[optPBE-vdW] Sc₃Tl (Pm-3m): min. optical phonon freq. at Γ (imag. as negative) = 115.4 cm-1
[vdW-DF] Hf₄ZrS₈Te₂ (C2/m), under 1 GPa pressure: mean density of states in a window of roughly ±0.4 eV centred on E_F = 0.184 states/eV per atom
[r²SCAN] C15 EuRh₂, (001) plane strained biaxially by -1.2%: volume = 18.0 A^3/atom [measured: unstrained EuRh2 (Fd-3m): volume 17.73 Å³/atom (diffraction)]
[HISS] He (Fm-3m): calculated E_g^dir = 22.21 eV
[PET-OMat-S (machine-learned potential)] Ti₂WAl₂ (C2/m), under 10 GPa pressure: volume = 15.1 A^3/atom
[rSCAN] RbLaV₂O₆ (Fm-3m): mean density of states in a window of roughly ±0.2 eV centred on E_F = 0.340 states/eV per atom
[HSE] Mn₆FeInO₂ (Fm-3m): net magnetization = 2.72 μB per atom
[HSE06+D3] BSe (R-3m), at 4 GPa: calculated E_g^dir = 3.841 eV, hole conductivity effective mass (directional harmonic mean) = 0.435 mₑ
[DFT-LDA] PtNi (R-3m), magnetic ordering: ferromagnetic: volume = 12.7 A^3/atom
[HSE] Ag8CuIn3 (P3m1): volume = 19.1 A^3/atom
[GGA-PBEsol] RuB (Immm): bulk modulus = 312 GPa [measured: RuB (P-6m2): bulk modulus 261 GPa (powder)]
[GGA-PBEsol] Ti3NbMn4 (Pmmm): mean density of states in a window of roughly ±0.4 eV centred on E_F = 1.040 states/eV per atom, energy per atom referenced to the Fmmm atomic arrangement = 4.248 meV per atom
[GGA-PBEsol] Co₂WSi₃ (P-4m2): Voigt–Reuss–Hill shear modulus = 108.0 GPa, Young's modulus (Voigt–Reuss–Hill average) = 277.7 GPa, C11 = 388.2 GPa, C12 = 109.1 GPa, C13 = 145.8 GPa, C33 = 367.4 GPa
[SevenNet-l3i5+D3(BJ) (machine-learned potential)] C₆H₉InF₃NO (P2₁/c) (remark: doubtful: the cell is unstable against strain in DFT): bulk modulus = 17 GPa
[HSE] SrPbIn₂Al₂Te₈ (P422): calculated band gap E_g = 1.45 eV
[HISS] CsHS (P2₁/m), in the CsHSe lattice: calculated E_g^dir = 4.473 eV, hole conductivity effective mass (directional harmonic mean) = 1.499 mₑ
[GGA-PBEsol] Pb₂LaBiO₆ (C2/m), in the Ba₂LaBiO₆ lattice: Debye temperature Θ_D from the average sound velocity = 237.4 K
[r²SCAN] AgAuGa₈ (C222): volume = 18.5 A^3/atom
[DFT-LDA] CoBiO₃ (Pm-3m): net magnetization = 0.32 μB per atom
[r²SCAN-L] ordered Ga₂S₀.₅Se₂.₅ (C2/m): mean density of states in a window of roughly ±0.2 eV centred on E_F = 0.122 states/eV per atom
[LDA+SOC] Sr₂Au₁₀AlGa (P-4m2): mean density of states in a window of roughly ±0.4 eV centred on E_F = 0.357 states/eV per atom
[rVV10] Sn₂H₂Cl₄ (P2₁/c), under 0.5 GPa pressure: volume = 23.5 A^3/atom
[optB88-vdW] ordered VSe₁.₇₅S₀.₂₅ (P3m1), magnetic ordering: ferromagnetic (remark: doubtful: it includes the strain energy of another functional's geometry): formation energy = -0.76 eV/atom
[rigid-ion Morse (force field)] BaSrFe₄O₈ (P-31m) (remark: not the ground state; doubtful: it relaxed to a cell whose proportions differ from the given one's by over 8%): volume = 14.2 A^3/atom [measured: volume 14.88 Å³/atom (diffraction)]